Computed values

## SmSI-type HfNCl, ε<sub>biax</sub> = +0.8% in the (0001) plane
PBE+D3(BJ) results
remark: without LO-TO splitting
highest zone-center phonon: 607 cm-1
experimental value: unstrained HfNCl (R-3m): highest zone-centre phonon = 633 cm⁻¹ (Raman spectroscopy)